Computed values

PBE gives iron (space group No. 139) ((001) plane strained biaxially by +0.8%) a volume per atom of 10.9 Å^3/atom. In the lab, unstrained Fe (Im-3m) shows a volume of 11.76 Å³/atom (298 K, diffraction).
MACE-MPA-0 (machine-learned potential) gives Cu3Ag2 (space group No. 166) a volume per atom of 14.6 Å^3/atom.
PET-OMat-S (machine-learned potential) gives MnRb2Se2 (space group No. 72) ((100) plane strained biaxially by -1.2%) a volume per atom of 33.8 Å^3/atom. Experiment gives unstrained MnRb2Se2 (Ibam) a volume of 33.13 Å³/atom (diffraction).
SevenNet-0+D3(BJ) (machine-learned potential) gives GaAl3N4 (space group C2/m) a volume per atom of 10.0 Å^3/atom.
LDA gives MoZrN2 (space group No. 164) (under uniaxial strain of +2% in the [1-100] direction) a volume per atom of 10.8 Å^3/atom.
PBEsol gives LiAlNb2O6 (space group Pmm2) (at 4 GPa) a volume per atom of 11.0 Å^3/atom.
SevenNet-l3i5 (machine-learned potential) gives Sc2InBN4 (space group P3m1) (at 8 GPa) a volume per atom of 12.4 Å^3/atom.
SevenNet-0+D3(BJ) (machine-learned potential) gives BaSbCl (space group Cc) (remark: doubtful: it relaxed to a cell whose proportions differ from the given one's by over 8%) a volume per atom of 36.8 Å^3/atom.